{"formula": "ordered Ta2W0.5Mo2.5", "sg": "P4/mmm, tetragonal", "xc": "r²SCAN", "volume per atom [Å^3/atom]": 16.5}
{"formula": "RhPtAgIn", "sg": "F-43m, cubic", "xc": "r²SCAN", "volume per atom [Å^3/atom]": 16.3}
{"formula": "MoCo2Zn2", "sg": "Cmmm", "xc": "r²SCAN", "volume per atom [Å^3/atom]": 13.3}
{"formula": "Ga8O5(BO4)(BO3)3", "sg": "Cm, monoclinic", "xc": "r²SCAN", "volume per atom [Å^3/atom]": 11.3}
{"formula": "V2Co3Pt4", "sg": "C2/m", "xc": "r²SCAN", "volume per atom [Å^3/atom]": 13.4}
{"formula": "ordered Y2ZnIn0.5Al0.5", "sg": "R-3m, rhombohedral", "xc": "r²SCAN", "volume per atom [Å^3/atom]": 23.9}
{"formula": "Ni3PdSe8", "sg": "C2/m", "xc": "r2SCAN+rVV10", "volume per atom [Å^3/atom]": 19.9}
{"formula": "TlInGeSe3", "sg": "P21/m, monoclinic", "xc": "r2SCAN+rVV10", "volume per atom [Å^3/atom]": 27.2}
{"formula": "In5Bi3", "sg": "Cmmm", "xc": "r2SCAN+rVV10", "volume per atom [Å^3/atom]": 28.3}
{"formula": "La3Pd2Cu", "sg": "P21/m, monoclinic", "xc": "r²SCAN", "volume per atom [Å^3/atom]": 25.5}
{"formula": "CsRbNbCl6", "sg": "P-31c, trigonal", "xc": "r2SCAN+rVV10", "volume per atom [Å^3/atom]": 34.7}
{"formula": "Np(HF2)F4", "sg": "C2/m", "xc": "r2SCAN+rVV10", "volume per atom [Å^3/atom]": 13.2}
{"formula": "Ti4Mo2C3P3", "sg": "C2/c, monoclinic", "xc": "r²SCAN", "volume per atom [Å^3/atom]": 12.5}
{"formula": "Ce2GeCl2", "sg": "P-3m1", "xc": "r2SCAN+rVV10", "volume per atom [Å^3/atom]": 28.7}
{"formula": "MgIn2", "sg": "C2/m", "xc": "r²SCAN", "volume per atom [Å^3/atom]": 24.2}
{"formula": "Ba3GaSn2O9", "sg": "P-3m1, trigonal", "xc": "r²SCAN", "volume per atom [Å^3/atom]": 13.7}
{"formula": "Na3Tb2ScTe6", "sg": "C2/m", "xc": "r2SCAN+rVV10", "volume per atom [Å^3/atom]": 30.3}
{"formula": "Hf3Pd2AuAl3", "sg": "P-62m, hexagonal", "xc": "r²SCAN", "volume per atom [Å^3/atom]": 17.7}
{"formula": "Rh6Ir2Pt", "sg": "C2/m, monoclinic", "xc": "r²SCAN", "volume per atom [Å^3/atom]": 14.0}
{"formula": "Ag2Se", "sg": "Fm-3m", "xc": "r²SCAN", "volume per atom [Å^3/atom]": 21.8, "expt.": "Ag2Se (P212121): volume 19.86 Å³/atom (290 K, diffraction)"}
{"formula": "Ba2CuO2I2", "sg": "I4/mmm", "xc": "r2SCAN+rVV10", "volume per atom [Å^3/atom]": 25.2}
{"formula": "FePd4Au", "sg": "Pmmm, orthorhombic", "xc": "r²SCAN", "volume per atom [Å^3/atom]": 15.0}
{"formula": "Ba8Au2Sb", "sg": "Cm, monoclinic", "xc": "r²SCAN", "volume per atom [Å^3/atom]": 49.0}
{"formula": "Nb2Rh2In", "sg": "P4/mbm, tetragonal", "xc": "r²SCAN", "volume per atom [Å^3/atom]": 17.1}